{"formula": "tetragonal Cu1 Ni1 O2", "sg": "P-4m2", "xc": "GGA-PBEsol", "average volume per atom [Å³/atom]": 10.1}
{"formula": "trigonal Ba1 Cr1 F6 Na1", "sg": "P-31c", "xc": "PBE+U", "average volume per atom [Å³/atom]": 16.8}
{"formula": "tetragonal Al2 Ba4 Nb1 O12 Ta1", "sg": "I4/mmm", "xc": "GGA-PBE", "average volume per atom [Å³/atom]": 13.1}
{"formula": "tetragonal Br2 Cl1 Cs1 Pb1", "sg": "P4/mmm", "case": "uniaxial strain ∥ [100]: -3%", "xc": "LDA", "average volume per atom [Å³/atom]": 36.7}
{"formula": "O3-NaCoO2", "sg": "R-3m", "xc": "LDA", "average volume per atom [Å³/atom]": 8.9}
{"formula": "hexagonal Al2 Ga2 Ni7", "sg": "P-6m2", "case": "-2% (0001) biaxial strain", "xc": "GGA-PBE", "average volume per atom [Å³/atom]": 12.1}
{"formula": "cubic Mo1 Na1 S3", "sg": "Pm-3m", "xc": "LDA", "average volume per atom [Å³/atom]": 20.2}
{"formula": "AlH3", "sg": "R-3c", "case": "-1% uniaxial strain along [0001]", "xc": "LDA", "average volume per atom [Å³/atom]": 7.7, "measured": "unstrained AlH3 (Pnnm): volume 9.52 Å³/atom (293 K, diffraction)"}
{"formula": "LaAlSi", "sg": "I41md", "case": "+1% biaxial strain in the (001) plane", "xc": "PET-OMat-S (machine-learned potential)", "average volume per atom [Å³/atom]": 23.2}
{"formula": "trigonal Al2 Au3 Cu2 Pd2", "sg": "P3m1", "xc": "SevenNet-0 (machine-learned potential)", "average volume per atom [Å³/atom]": 15.3}
{"formula": "luzonite Ga0.75Al0.25As", "sg": "P-43m", "xc": "RPBE+D4", "average volume per atom [Å³/atom]": 22.3}
{"formula": "orthorhombic Ca2 In1", "sg": "Pnma", "case": "-2% (001) biaxial strain", "xc": "GGA-PBEsol", "average volume per atom [Å³/atom]": 30.0, "measured": "unstrained Ca2 In1 (Pnma): volume 32.53 Å³/atom (diffraction)"}